First-principles data

DFT-PBEsol predicts that Cl substituting for Br in a sheet of LiO4Br (1 in 4) has a theoretical widest DOS gap near the Fermi level EF of 3.322 eV and a theoretical energy gap between occupied and unoccupied states of 3.322 eV. RPBE predicts that an Al-for-Si substitution (site 4 of 4) in ordered Ge0.5Sn0.5Si2N4 [P1] (1 out of 8) has a theoretical widest DOS gap near the Fermi level EF of 2.725 eV and a theoretical energy gap between occupied and unoccupied states of 0.000 eV. DFT-PBEsol predicts that a neutral O vacancy in body-centered tetragonal ZnO (32-atom supercell at +3% (001) epitaxial strain) has a theoretical widest DOS gap near the Fermi level EF of 1.568 eV and a theoretical energy gap between occupied and unoccupied states of 1.568 eV. In experiments on undoped ZnO (phase not stated), the band gap is 3.2 eV (near room temperature). DFT-PBE gives a neutral Te vacancy (site 2 of 2) in ordered ZnSe0.5Te0.5 [P3m1] (32-atom simulation cell) a theoretical widest DOS gap near the Fermi level EF of 0.803 eV and a theoretical energy gap between occupied and unoccupied states of 0.803 eV. Experimentally, undoped ZnSe0.5Te0.5 (alloy, F-43m) has a band gap of 2.12 eV. HSE06@PBE predicts that Mg2CdZn3S6 [P3m1] has a theoretical widest DOS gap near the Fermi level EF of 2.991 eV and a theoretical energy gap between occupied and unoccupied states of 2.991 eV. DFT-PBEsol predicts that a neutral S vacancy (site 2 of 5) in Mg6S5Se [P3m1] (36-atom simulation cell) has a theoretical widest DOS gap near the Fermi level EF of 1.890 eV and a theoretical energy gap between occupied and unoccupied states of 1.890 eV. AM05 predicts that alpha-CsCl has a theoretical widest DOS gap near the Fermi level EF of 5.323 eV and a theoretical energy gap between occupied and unoccupied states of 5.323 eV. Experiment gives it a band gap of 8.3 eV. DFT-PBE gives a P-for-S substitution (site 1 of 5) in Zn6S5Se [Cm] (1 out of 10) a theoretical widest DOS gap near the Fermi level EF of 1.540 eV and a theoretical energy gap between occupied and unoccupied states of 0.000 eV. DFT (LDA) predicts that a Sn-for-Sb substitution (site 2 of 2) in GeBi2Sb2Te7 [P3m1] (1 out of 6) has a theoretical widest DOS gap near the Fermi level EF of 0.233 eV and a theoretical energy gap between occupied and unoccupied states of 0.000 eV. HSE06@PBE predicts that a Li-for-Na substitution in antifluorite Na2O (1 out of 32) has a theoretical widest DOS gap near the Fermi level EF of 3.628 eV and a theoretical energy gap between occupied and unoccupied states of 3.628 eV. DFT-PBE gives an In-for-Mg substitution in MgZrN2 [R-3m] (1 out of 7) a theoretical widest DOS gap near the Fermi level EF of 1.177 eV and a theoretical energy gap between occupied and unoccupied states of 0.000 eV. HSE06@PBE predicts that a neutral S vacancy (site 2 of 4) in TaMo2ReS8 [Pmm2] (24-atom simulation cell) has a theoretical widest DOS gap near the Fermi level EF of 0.923 eV and a theoretical energy gap between occupied and unoccupied states of 0.923 eV. DFT-PBEsol gives a neutral Sc vacancy (site 1 of 2) in Sc3AlN4 [R-3m] (32-atom cell) (remark: doubtful: the moment doesn't fit the electron count, so bands are partly filled on this k-mesh) a theoretical widest DOS gap near the Fermi level EF of 0.383 eV and a theoretical energy gap between occupied and unoccupied states of 0.000 eV. hybrid DFT (HSE06) gives a neutral P interstitial in ordered Al0.25Ga0.75P0.25As0.5Sb0.25 [P1] (32-atom simulation cell) a theoretical widest DOS gap near the Fermi level EF of 0.844 eV, a theoretical energy gap between occupied and unoccupied states of 0.844 eV, a net spin magnetization integrated over the cell of 1 Bohr magnetons and a highest spin moment of any atom of 0.253 Bohr magnetons. HSE06@PBE gives ilmenite-type LiTaO3 a theoretical widest DOS gap near the Fermi level EF of 6.214 eV and a theoretical energy gap between occupied and unoccupied states of 6.214 eV. Measurements on LiTaO3 (R3c) find a band gap of 4.7 eV. DFT-PBE predicts that an O-for-N substitution in willemite-II Si3N4 (1 out of 16) has a theoretical widest DOS gap near the Fermi level EF of 3.774 eV and a theoretical energy gap between occupied and unoccupied states of 0.000 eV. Experiment gives undoped Si3N4 (amorphous) a band gap of 5.0 eV (approximate value).